HSE gives the (110) surface plane of Sr-Sc-Zn compound SrSc₄Zn₅ in P4/mmm (4.8 Å thin film) (remark: doubtful: it includes the strain energy of another functional's geometry) a surface energy γ of 1.16 J m-2.

r²SCAN predicts that a sheet of CoC4N2H4Cl2 in Cmmm (2 layers) has a maximum atom-resolved spin moment of 2.594 Bohr magnetons.

HSE gives the strontium aluminum oxide Sr₃AlO in Pm3̄m a compression modulus of 42 GPa.

HISS predicts that the (0001) surface of Ag8Cu in R-3 (6.9 Å film) (remark: doubtful) has an average DOS within approximately ±0.2 eV of the Fermi level of 0.230 states/eV per atom.

optB88-vdW gives the (111) surface plane of Sc-Rh compound ScRh₃ in Pm3̄m (9.0 Å thin film) an average DOS within approximately ±0.2 eV of the Fermi level of 0.917 states/eV per atom.

r2SCAN+SOC predicts that the (100) surface plane of magnesium hafnium tantalum nitride Mg₃Hf₂TaN₆ in C2/m (13.3 Å thin film) (remark: doubtful: it includes the strain energy of another functional's geometry) has a surface energy γ of 1.34 J m-2.

r2SCAN+D3(BJ) predicts that a neutral Y-on-Au antisite (site 2 of 2) in YRhAu2 in I-4m2 (32-atom cell, from the pure elements) (remark: doubtful: it includes the strain energy of another functional's geometry) has a ΔE_f of 0.16 eV.

HSE gives Ag substituting for Cu in Rb2CuCl2Br2 in P21/c (1 in 4) a calculated largest spacing between adjacent energy levels near the Fermi level of 2.881 eV. In experiments on undoped Rb2CuCl2Br2 (Cmce), the optical gap is 1.88 eV (powder, called the band gap by the source).

BLYP predicts that In_{Zn} in Hf-Cu-Zn compound HfCu₄Zn₄ in I4/mmm (substituted fraction x = 1/12) (remark: doubtful: it includes the strain energy of another functional's geometry) has a substitution energy E_sub of 0.45 eV.

HSE predicts that Ba substituting for Ti in ilmenite NiTiO3 in R-3 (1 in 8) (remark: not the ground state; doubtful) has a calculated largest spacing between adjacent energy levels near the Fermi level of 1.686 eV.

r2SCAN+rVV10 gives the (001) surface plane of copper zirconium fluoride CuZrF₆ in C2/m (12.4 Å thin film) an electron affinity χ of 7.18 eV.

DFT-LDA gives cubic ZrAl₃ an average DOS within approximately ±0.4 eV of the Fermi level of 0.452 states/eV per atom.

TM predicts that the palladium silicide PdSi in P4/nmm has a mean atomic volume of 13.9 Å³/atom. As measured, PdSi (Pnma) has a volume of 14.65 Å³/atom (diffraction).

r2SCAN+D3(BJ) gives neutral V_{Cl} (site 1 of 3) in titanium chloride TiCl₃ in C2/c (periodic cell with 32 atoms) a net μ_spin per cell of 9 Bohr magnetons and a maximum atom-resolved spin moment of 1.177 Bohr magnetons.

r²SCAN gives vanadium on the chromium site (site 1 of 2) in chromium selenide Cr₃Se₄ in P1̄ (substituted fraction x = 1/12) a cell parameter a of 3.641 Å, a cell parameter along the b axis of 6.361 Å, a cell length c of 6.930 Å, a doped-site bond distance d_avg, averaged over the 6 nearest neighbours of 2.625 Å and a volume change per atom of -0.548 %.

rVV10 predicts that Sb₂SSeTe in Cm has an average DOS within approximately ±0.4 eV of the Fermi level of 0.098 states/eV per atom.

r²SCAN gives the (010) surface plane of Ba-Pd-Al compound BaPd₂Al in Pmmn (10.4 Å thin film) a vacuum work function of 3.52 eV.

r²SCAN gives CsRbNa₄AsP in C2 a mean atomic volume of 31.8 Å³/atom.

GGA-PBEsol predicts that a neutral In-on-Cr antisite in CrPd6In in P4/mmm (32-atom cell) has an average outward relaxation of the first-neighbor shell around the defect of 0.052 Å and a maximum host-atom displacement Δr_max of 0.060 Å.

r2SCAN+SOC gives Lu substituting for Ti in TiRh3 in Pm-3m (25% Lu) an average DOS within approximately ±0.4 eV of the Fermi level of 0.883 states/eV per atom.

r2SCAN+rVV10 predicts that a neutral Ni vacancy in CoPtNi2 in P4/mmm (32-atom cell) has an average DOS within approximately ±0.4 eV of the Fermi level of 0.895 states/eV per atom, an electron spin polarization in an energy window around E_F of -70.42 %, a net μ_spin per cell of 32.2 Bohr magnetons and a maximum atom-resolved spin moment of 2.215 Bohr magnetons.

GGA-PBEsol predicts that the (100) surface plane of Co-Pt-Cu compound CoPtCu₂ in I4̄m2 (3.7 Å thin film) has a vacuum work function of 4.94 eV.

r²SCAN gives Al_{Ni} in Au-Ni-Bi compound AuNiBi in F4̄3m (substituted fraction x = 1/8) a cell parameter a of 6.234 Å, a doped-site bond distance d_avg, averaged over the 8 nearest neighbours of 2.754 Å and a volume change per atom of 1.940 %.

HSE gives Ru_{Sr} (4-fold site) in strontium hafnium oxide SrHfO₃ in Cmcm (substituted fraction x = 1/8) (remark: doubtful: it includes the strain energy of another functional's geometry) a substitution energy E_sub of 7.14 eV.